Calculated properties

Al3PAs2 (#156) by DFT-PBEsol -> static dielectric constant κ 11.2
HP3-SiS2, (001)-plane biaxial strain: +0.75% by DFT (LDA) -> static dielectric constant κ 8.1
InGaAl2N4 (#6) by DFT-PBEsol -> static dielectric constant κ 10.1
Mg2ZnO3 (P-3m1), +1% biaxial strain in the (11-20) plane by DFT-PBEsol -> static dielectric constant κ 14.9
PbF2 (Fm-3m), +4.5% shear strain between [110] and [001] by DFT-PBE (remark: doubtful) -> static dielectric constant κ 36.0 [experiment: unstrained PbF2 (fluorite, Fm-3m): static permittivity 29 (single crystal, 298 K)]
AcBr3 (#176) by DFT (r2SCAN) -> static dielectric constant κ 8.4
Sr2NCl (R-3m), +2% biaxial strain in the (0001) plane, other dimensions held by DFT-PBEsol -> static dielectric constant κ 16.8
Li2NbPO6 (#146) by DFT-PBE -> static dielectric constant κ 16.7
2H-WSe2, under uniaxial strain of -3% in the [0001] direction by PBE+D3(BJ) -> static dielectric constant κ 14.1 [experiment: unstrained WSe2 (P63/mmc): static permittivity 9 (along c)]
rock-salt BaS (#225) by DFT-PBEsol -> static dielectric constant κ 14.4 [experiment: static permittivity 11.3]
vaterite CaCO3 (Ama2 model), under 2.5 GPa pressure by DFT-PBE -> static dielectric constant κ 8.2 [experiment: CaCO3 (R-3c) at ambient pressure: static permittivity 8.2 (293 K)]
cubic ZnS by DFT-PBEsol -> static dielectric constant κ 9.0 [experiment: static permittivity 8.32 (experimental value quoted from earlier work)]
SrHfO3 (#74) by DFT-PBE -> static dielectric constant κ 35.5 [experiment: SrHfO3 (Pnma): static permittivity 31 (ceramic, at 1 MHz)]
wurtzite ZnO by DFT-PBEsol (remark: doubtful) -> static dielectric constant κ 10.6 [experiment: static permittivity 9 (wurtzite)]
CdSiO3 (#167), lattice parameters set to MgSiO3 values by DFT-PBE -> static dielectric constant κ 15.5
fluorite ThO2, (001)-plane biaxial strain: -2% by DFT-PBEsol -> static dielectric constant κ 18.3 [experiment: unstrained ThO2 (Fm-3m): static permittivity 18.9 (298 K)]